DFT results

With HSE, we obtain for tetragonal PbTiO3 (P4mm) a computed VBM–CBM gap of 3.05 eV. With HSE06@PBE, we obtain for K2SbNbO6 (P4/mmm) (under 20 GPa) a computed VBM–CBM gap of 3.52 eV. Calculations on 8H-SiC (P63mc) (-1.5% [0001] uniaxial strain) with HSE06+D4 yield a computed VBM–CBM gap of 2.58 eV. When unstrained SiC (8-layer polytype, P63mc) is measured, the band gap is 2.8 eV (optical). With PBE+D3(BJ), we obtain for AuPbAlAs2 (Pmmm) a computed VBM–CBM gap of 0.00 eV. With B3LYP, we obtain for CdTe ((110) biaxial strain, ε = -0.5%) a computed VBM–CBM gap of 1.90 eV. Measurements on unstrained CdTe (F-43m) find a band gap of 1.44 eV (298 K). Calculations on LiCuCl2 (P3m1) with PBE0 yield a computed VBM–CBM gap of 3.35 eV. With HSE06@PBE, we obtain for h-BN (P63/mmc) ((0001) biaxial strain, ε = -1.2%) a computed VBM–CBM gap of 4.91 eV. Experiment gives unstrained BN (hexagonal, P63/mmc) a band gap of 5.97 eV (bulk). With GGA-PBE, we obtain for Ta2Nb2AsBi3 (C2) ((001) biaxial strain, ε = -2%) a computed VBM–CBM gap of 0.00 eV. With HSE06@PBE, we obtain for Zn6S2Se3Te (P3m1) a computed VBM–CBM gap of 1.15 eV. Calculations on TlGaBi2 (P4/mmm) (+2% equibiaxial strain in (001), other strain components zero) with DFT-LDA yield a computed VBM–CBM gap of 0.00 eV. Calculations on a freestanding sheet of ZrS2 with DFT-LDA yield a computed VBM–CBM gap of 0.91 eV. With GGA-PBEsol, we obtain for Ir2Pt2GeSi3 (Pm) (+3% axial strain along [100] at fixed cross-section) a computed VBM–CBM gap of 0.00 eV. With HSE06@PBE, we obtain for Se (P3121) (-2.4% equibiaxial strain in (0001), other strain components zero) a computed VBM–CBM gap of 0.86 eV. Experimentally, unstrained Se (P3121) has a band gap of 1.8 eV (298 K). With DFT-LDA, we obtain for Ti8CN3 (C222) (under 4 GPa) a computed VBM–CBM gap of 0.00 eV. Calculations on CdSn3O4 (P3m1) (in the unit cell of CdZn3O4) with AM05 yield a computed VBM–CBM gap of 0.00 eV. With r²SCAN, we obtain for Au2TiMoO6 (P4/mmm) a computed VBM–CBM gap of 0.00 eV. With WC, we obtain for CdZnSnO4 (Pmc21) (under 4 GPa) a computed VBM–CBM gap of 0.63 eV. Calculations on InVP2Br2 (P-6m2) (+1% biaxial strain in the (0001) plane) with SCAN yield a computed VBM–CBM gap of 0.00 eV. Calculations on anatase-type ZrO2 ((110) biaxial strain, ε = -1%) with GW (G0W0@PBE) yield a computed VBM–CBM gap of 5.61 eV. Measurements on ZrO2 (phase not stated) find a band gap of 5.8 eV (gate oxide). With GGA-PBE, we obtain for Ti2CO (R-3m) ((11-20) biaxial strain, ε = -2%) a computed VBM–CBM gap of 0.00 eV. Calculations on cubic antiperovskite Ca3SnO (+2.4% [001]/[110] shear strain) with HSEsol yield a computed VBM–CBM gap of 0.34 eV. Calculations on Mg3Zn5O8 (Cm) (-1.5% [100] uniaxial strain) with GGA-PBEsol yield a computed VBM–CBM gap of 1.47 eV. With vdW-DF-C09, we obtain for H12CuGeN2O6 (P-1) (on the lattice of H12CuSnN2O6) a computed VBM–CBM gap of 0.57 eV. With revPBE, we obtain for a freestanding sheet of ZrSe2 a computed VBM–CBM gap of 0.40 eV.